- CdI2-type NiO$_{2}$, +1.6% [1$\bar{1}$00] uniaxial strain, lateral dimensions fixed: M06-SX calculated band gap 3.00 eV
- orthorhombic Ta2 Ti1 W3 (#38): PBEsol+DMFT calculated band gap 0.00 eV
- Au2CuSiTe4 (I-4): DFT-HSE06 calculated band gap 0.00 eV
- monoclinic ordered Ga$_{0.25}$Al$_{0.75}$P$_{0.75}$Sb$_{0.25}$ (#8): HISS calculated band gap 1.40 eV
- monoclinic Ta5 Zr1 (#10): HSE12+SOC calculated band gap 0.00 eV
- rhombohedral Al4 As3 B1 Sb2 (#160), at 2 GPa: r2SCAN+rVV10 calculated band gap 0.00 eV
- tetragonal In1 Ti1 Zr1 (#107): DFT-r2SCAN calculated band gap 0.00 eV
- orthorhombic As2 K3 Na6 P1 (#71): DFT-HSE06 calculated band gap 1.40 eV
- wurtzite BeS: GW (G0W0@r2SCAN) calculated band gap 5.25 eV; vs experiment: BeS (F-43m): band gap = 5.5 eV
- monoclinic ordered Hf$_{0.5}$Zr$_{0.5}$V$_{5}$ (#12), (001)-plane biaxial strain: +1.6%: DFT-HSE06 calculated band gap 0.00 eV
- monoclinic Ag3 As2 O8 Sc1 (#12), uniaxial [010] strain of +3%: B3PW91 calculated band gap 2.92 eV
- 2H-MoTe$_{2}$ (#194): DSH calculated band gap 1.15 eV; vs experiment: band gap = 1.0 eV (2H, indirect, bulk)
- Li2ZrCl6 (R-3): rVV10 calculated band gap 3.37 eV
- tetragonal Hf3 Ni1 Ru2 (#123), cell parameters taken from Hf$_{3}$Ru$_{2}$Ir: optB88-vdW calculated band gap 0.00 eV
- monoclinic ordered Sn$_{0.25}$Ge$_{0.375}$Si$_{0.375}$ (#6): r2SCAN+SOC calculated band gap 0.15 eV
- tetragonal Br2 Mg1 (#122), cell parameters taken from MgCl$_{2}$: DFT-HSE06 calculated band gap 5.41 eV; vs experiment: unstrained Br2 Mg1 (P-3m1): band gap = 8.2 eV
- ZnGa2O4 (Cmcm), on the lattice of ZnAl2O4: r2SCAN+D3(BJ)-ATM calculated band gap 3.39 eV
- Rb3TeH (Pm-3m): DD-RSH-CAM calculated band gap 4.43 eV
- rhombohedral Ga1 In1 O4 Zn1 (#160): HSEsol calculated band gap 2.84 eV; vs experiment: Ga1 In1 O4 Zn1 (R-3m): band gap = 3.27 eV (powder, optical gap)
- monoclinic Mo1 Nb1 W4 (#12), uniaxial [010] strain of -1.5%: DFT-PBEsol calculated band gap 0.00 eV
- rhombohedral As1 Cl1 Sr2 (#166), (0001)-plane biaxial strain: +3%: r2SCAN+rVV10 calculated band gap 1.74 eV
- HfWZn4 (F-43m): DFT-HSE06 calculated band gap 0.00 eV
- tetragonal ordered Cs$_{0.5}$Rb$_{0.5}$CaSb (#99): HISS+SOC calculated band gap 2.26 eV
- BaB2GeO6 (R-3), +1.5% uniaxial strain along [0001]: DD-RSH-CAM calculated band gap 8.44 eV